Computed values

When Cu4GeP10 (R3m) is calculated with PBEsol, the density of states within about 0.4 eV of the Fermi energy is 0.106 states/eV per atom.

We ran PBE on Al3GaIn2P6 (P-4m2) and found that its hole eff. mass (directional harmonic avg.) is 0.270 m0.

When TlAlSb2 (P-4m2) (+3% shear strain between [100] and [001]) is calculated with PBEsol (remark: without LO-TO splitting), the highest phonon wavenumber at q = 0 (without LO–TO splitting) is 291 cm-1.

When Mo3TiN4 (P2/m) (biaxial ε∥ = -0.8%, (100) plane) is calculated with MACE-MPA-0 (machine-learned potential), the strain energy per atom is 2.822 meV atom⁻¹ and the mean in-plane stress (negative in compression) is -5.696 GPa.

We ran PBEsol on PtFe (Pm-3m) (remark: not the ground state) and found that its magnetic moment is 1.71 Bohr magnetons per atom. In the lab, PtFe (P4/mmm) shows a saturation moment per atom of 1.7 μB (magnetization).

When Ga2InLuO6 (P-3m1) (biaxial ε∥ = -1%, (0001) plane) is calculated with PBEsol (remark: without LO-TO splitting), the highest phonon wavenumber at q = 0 (without LO–TO splitting) is 677 cm-1.

We ran r2SCAN on wurtzite SiGe (P63mc) (remark: doubtful: it includes the strain energy of another functional's geometry) and found that its relative energy vs. the Cc polymorph is 22.60 meV atom⁻¹.

We ran MACE-MPA-0 (machine-learned potential) on Fe3C (Pnma) (-0.75% biaxial strain in the (100) plane) and found that its strain energy per atom is 1.173 meV atom⁻¹ and its mean in-plane stress (negative in compression) is -2.590 GPa.